DFT results

crystal; symmetry; system; functional; remark; result; experimental value
ZnGeN2; R3m; -; PET-OMAD-S+D3(BJ) (machine-learned potential); -; c44 68.70 GPa; -
gamma-TiCu; P4/nmm; at 12 GPa; GGA-PBEsol; -; V/N 12.9 Å³ per atom; TiCu (P4/nmm) at ambient pressure: volume = 14.22 Å³/atom (diffraction)
Au10InBi; C2; -; GGA-PBEsol; -; DOS within ~0.4 eV of EF 0.296 states/eV per atom; -
PtPbCSn; No. 156; -; r²SCAN; -; DOS within ~0.2 eV of EF 0.467 states/eV per atom; -
Cu₂SeSO₈; No. 38; biaxial ε∥ = -2%, (001) plane; GGA-PBEsol; -; "unit-cell edge length a 6.350 Å; unit-cell parameter b 5.277 Å; c 8.013 Å; theoretical density 4.529 g/cm^3; mean nearest-neighbor separation 1.639 Å; minimum first-shell distance around Se 1.653 Å"; -
TaWS₂Se₂; No. 156; -; rev-vdW-DF2; -; V/N 19.9 Å³ per atom; -
K2SnGeCl6; Pm; +0.75% biaxial strain in the (100) plane; LDA; doubtful; directionally averaged hole effective mass (harmonic mean) 1.003 m₀; -
Li₄Au₂SnPb; No. 160; -; PET-OMAD-S (machine-learned potential); -; bulk elastic modulus 58 GPa; -
La₂RuAlO₆; No. 123; -; SevenNet-0 (machine-learned potential); -; V/N 11.9 Å³ per atom; -
AlNbO₄ (aluminum niobate); No. 60; biaxial ε∥ = +1.2%, (001) plane; r²SCAN; without LO-TO splitting; highest optical phonon frequency at Γ 842 cm^-1; -
Hf₄CN₂; No. 67; biaxial ε∥ = +1.6%, (001) plane; GGA-PBEsol; -; V/N 13.5 Å³ per atom; -
ordered Al₀.₂₅Ga₀.₇₅P; No. 215; -; LDA; -; V/N 19.8 Å³ per atom; -